Computed values

[DFT-PBEsol] ordered LaTa0.5Nb0.5O4 [P2]: harmonic mean of the directional hole effective masses = 1.867 mₑ
[PBE+D3(BJ)] antimony triselenide (Sb2Se3) [Pnma]: harmonic mean of the directional hole effective masses = 0.422 mₑ
[PBE+D3] Ga5AlP6 [Cm], under uniaxial strain of -1% in the [010] direction: harmonic mean of the directional hole effective masses = 0.228 mₑ
[DFT-PBEsol] ordered In0.5Al0.5N [P3m1], under biaxial strain of +1% in the (0001) plane: harmonic mean of the directional hole effective masses = 0.403 mₑ, strain energy per atom = 2.497 meV/atom, average in-plane stress (tensile positive) = 3.073 GPa
[DFT-r2SCAN] SnSi2O6 [C2], at the lattice parameters of Si2GeO6 (remark: doubtful): harmonic mean of the directional hole effective masses = 2.546 mₑ
[DFT-PBEsol] ordered Mg0.75Cd0.25O [Pm-3m] (remark: doubtful): harmonic mean of the directional hole effective masses = 0.653 mₑ
[DFT-PBE] Hf2ZrS6 [R-3], (0001) plane strained biaxially by +2.25%, remaining dimensions unchanged: harmonic mean of the directional hole effective masses = 0.747 mₑ
[GLLB-SC] Ga3PAsSb [Imm2], under uniaxial strain of -1.2% in the [001] direction: harmonic mean of the directional hole effective masses = 0.120 mₑ
[SCAN] hexagonal zinc sulphide, under biaxial strain of +1.5% in the (10-10) plane: harmonic mean of the directional hole effective masses = 0.495 mₑ, strain energy per atom = 3.596 meV/atom, average in-plane stress (tensile positive) = 2.222 GPa [experimental value: unstrained ZnS (P63mc): hole mass 1.4 m_e (along c, top)]
[r2SCAN+D3(BJ)] Ga2AlBN4 [Pmm2]: harmonic mean of the directional hole effective masses = 1.490 mₑ
[GFN1-xTB (tight binding)] ordered Sn0.2Si0.8C [P3m1]: harmonic mean of the directional hole effective masses = 1.204 mₑ
[DFT-PBEsol] Ruddlesden–Popper Ba3Zr2O7 (remark: doubtful): harmonic mean of the directional hole effective masses = 1.433 mₑ